PET-OMat-S (machine-learned potential) predicts that Fe₆Sc₂N (#123) has an arithmetic mean of the Voigt and Reuss shear moduli of 53.23 GPa, a VRH-averaged elastic modulus E of 139.9 GPa, an elastic stiffness c11 of 204.8 GPa, an elastic stiffness c12 of 70.64 GPa, an elastic stiffness c13 of 99.60 GPa and an elastic stiffness c33 of 180.0 GPa.
GGA-PBEsol gives Fe₅PtPdNi (#74) a density of states N(E) averaged over approximately E_F ± 0.4 eV of 1.011 states/eV per atom, a degree of spin polarisation around E_F of -36.23 %, a maximum local spin moment of 2.672 μ_B and an E − E(Amm2 ordering) of 0.044 meV per atom.
LDA predicts that TaO2 (Fmm2) has an average volume per atom of 11.9 Å^3/atom. Experiment gives TaO2 (I41/a) a volume of 11.31 Å³/atom (diffraction).
HSE06+D3 predicts that Hf₂Sn₃S₂Se₈ (#156) (ε_biax = +3% in the (0001) plane) has a lattice parameter along the a axis of 3.866 angstrom, a cell parameter along the c axis of 30.89 angstrom, a mass density of 5.851 g/cm3, a mean NN distance of 2.677 angstrom, a d_min(Sn–first shell) of 2.624 angstrom and a longest Sn bond length in the first coordination shell of 2.714 angstrom.
r²SCAN gives Mn₆GaGe (#123) (ε_biax = +2% in the (100) plane) a density of states N(E) averaged over approximately E_F ± 0.2 eV of 0.744 states/eV per atom, a degree of spin polarisation around E_F of -5.85 %, a maximum local spin moment of 3.901 μ_B, an E_strained − E_unstrained of 4.265 meV per atom and a mean in-plane normal stress in the tension-positive convention of 2.257 GPa.
r²SCAN predicts that Zr₂Ir₂Cu (#15) (fixed Zr₂Co₂Cu cell) has a density of states N(E) averaged over approximately E_F ± 0.2 eV of 0.717 states/eV per atom.
HSEsol gives AgCuSO₄ (#82) a calculated band gap of 2.08 eV.
rMS-RPBEl gives PbHg₃TeSe₃ (#8) (remark: doubtful: it includes the strain energy of another functional's geometry) a formation energy from the elements of -0.17 eV per atom.
rev-vdW-DF2 gives NbSn₃S₂Se₆ (#156) a density of states N(E) averaged over approximately E_F ± 0.4 eV of 0.264 states/eV per atom.
GGA-PBEsol predicts that ScCo₂Sn (#221) has an average volume per atom of 14.6 Å^3/atom. As measured, ScCo2Sn (Fm-3m) has a volume of 14.81 Å³/atom (diffraction).
PET-OMat-S (machine-learned potential) gives Ni₄In₃Sn₃ (#156) an average volume per atom of 19.2 Å^3/atom.
r²SCAN predicts that Mg4SnSe5 (R-3m) has a calculated direct band gap of 1.886 eV.
r²SCAN gives MgVO₃ (#63) (ε_biax = +0.8% in the (100) plane) an average volume per atom of 14.0 Å^3/atom. As measured, unstrained MgVO3 (Cmmm) has a volume of 13.88 Å³/atom (diffraction).
GGA-PBEsol predicts that an atomically thin sheet of PbFCl has an ionization potential (IP) of 7.17 eV.
r²SCAN gives Ba₂PdS (#166) an arithmetic mean of the Voigt and Reuss shear moduli of 19.55 GPa, a VRH-averaged elastic modulus E of 49.85 GPa, an elastic stiffness c11 of 60.77 GPa, an elastic stiffness c12 of 21.15 GPa and an elastic stiffness c13 of 27.03 GPa.
AM05 gives PbBiAsO₅ (#2) a m_e* of 0.63 m₀.
HISS predicts that La₂Co₂SiGeP₂ (#11) (non-spin-polarized) has a density of states N(E) averaged over approximately E_F ± 0.4 eV of 0.275 states/eV per atom.
r²SCAN predicts that Na2AgTl3S6 (C2/m) (+1.5% biaxial strain in the (001) plane) has an E_strained − E_unstrained of 3.067 meV per atom and a mean in-plane normal stress in the tension-positive convention of 1.477 GPa.
optB88-vdW predicts that TaW₅Mo (#42) (ε_biax = -4.5% in the (001) plane) has a density of states N(E) averaged over approximately E_F ± 0.2 eV of 0.455 states/eV per atom.
GGA-PBEsol predicts that In₂AlGa₂P₄As (#8) (ε_[100] = -2.4%, uniaxial) has a calculated direct band gap of 1.119 eV.
SOGGA gives Ga₅N₂PSb₂ (#160) a density of states N(E) averaged over approximately E_F ± 0.2 eV of 0.162 states/eV per atom.
HSE predicts that Cs₂RbCoO₆ (#225) has a net spin moment of 0.60 Bohr magnetons per atom.
MACE-MPA-0 (machine-learned potential) predicts that BaCaTaNbO₆ (#216) has a lowest Γ-point phonon frequency excluding acoustic modes (imaginary reported as negative) of -141.3 cm-1.
MACE-MPA-0 (machine-learned potential) predicts that TaIr₃ (#166) has an arithmetic mean of the Voigt and Reuss shear moduli of 191.8 GPa, a VRH-averaged elastic modulus E of 493.0 GPa, a ΔE relative to Pm3̄m of 37.36 meV per atom, a ν (Hill average) of 0.285, a longitudinal wave speed c_L in a polycrystal of 5.529 km s⁻¹ and a polycrystalline transverse sound velocity of 3.031 km s⁻¹.
r²SCAN predicts that Fe3CoNi4 (C2/m) (on the lattice of Fe3CoPd4) has a net spin moment of 1.75 Bohr magnetons per atom.
MS0 predicts that La2GeBr2 (P-3m1) has a m_e* of 0.33 m₀.
DSH gives CsYbF₃ (#221) (remark: 4f levels left out) a calculated direct band gap of 12.69 eV and a median optical transition energy of 19.29 eV.
HSE predicts that hexagonal Al₄SiC₄ (at p = 4.5 GPa) has a calculated band gap of 1.96 eV. Measurements on Al4SiC4 (hexagonal wurtzite-type Al4SiC4, P63mc) at ambient pressure find a band gap of 2.5 eV (phase modulated spectroscopic ellipsometry).
r²SCAN-L predicts that In₄Co (#72) has a density of states N(E) averaged over approximately E_F ± 0.2 eV of 0.468 states/eV per atom.
r²SCAN predicts that an atomically thin sheet of titanium trichloride (TiCl₃) (uniaxial strain ε_xx = +4%, x ∥ shortest lattice vector) has an ionization potential (IP) of 5.73 eV.
HSE predicts that Ti₃NbRu₂ (#123) has a density of states N(E) averaged over approximately E_F ± 0.2 eV of 0.539 states/eV per atom, an arithmetic mean of the Voigt and Reuss shear moduli of 93.13 GPa, a VRH-averaged elastic modulus E of 241.2 GPa, an elastic stiffness c11 of 400.0 GPa, an elastic stiffness c12 of 115.0 GPa and an elastic stiffness c13 of 121.6 GPa.
optB86b-vdW predicts that PtIn₄ (#229) has an average volume per atom of 25.6 Å^3/atom.